DFT results

[AM05] tetragonal Ti4NbMo3N4 (I4mm) (remark: doubtful: it includes the strain energy of another functional's geometry): enthalpy of mixing ΔH_mix from the P4/nmm end members TiMoN and TiNbN = 29.99 meV/atom
[DFT (PBEsol)] orthorhombic CO2 (C222_1) (remark: without LO-TO splitting): maximum zone-center phonon frequency (no LO-TO splitting) = 1244 cm-1; vs measured: CO2 (alpha-CO2 (cubic), Pa-3): highest zone-centre phonon = 2344 cm⁻¹ (film, 65 K, infrared transmission spectroscopy)
[CHGNet 0.3.0 (machine-learned potential)] cubic Ba2RuZnO6 (Fm-3m), under uniaxial strain of -2% in the [111] direction (remark: not the ground state): ΔE vs. the undeformed cell = 2.285 meV/atom, uniaxial stress (+ tensile, − compressive) = -2.886 GPa
[MACE-MPA-0 (machine-learned potential)] tetragonal FeNiCu2 (I-4m2): softest optical mode frequency at q = 0 (negative if unstable) = 164.2 cm-1
[DFT (PBEsol)] Sc3Se2SF3 (R32): E_form = -2.61 eV per atom
[HISS] hexagonal Ti2Te (P6_3/mmc): density of states within about 0.2 eV of the Fermi energy = 0.492 states/eV per atom
[SevenNet-0 (machine-learned potential)] tetragonal B7PSb6 (I-4m2): softest optical mode frequency at q = 0 (negative if unstable) = 55.01 cm-1
[DFT (r2SCAN)] 10H-ZnS (P6_3mc), -1.5% equibiaxial strain in (11-20): ΔE vs. the undeformed cell = 3.852 meV/atom, average in-plane stress (tensile positive) = -2.104 GPa